DFT results

| compound | case | theory | V/N [A^3/atom] | experiment |
|---|---|---|---|---|
| stibivanite-2M (Sb$_2$VO$_5$) | FM | r2SCAN meta-GGA | 14.9 | Sb2VO5 (C2/c): volume = 14.76 Å³/atom (diffraction) |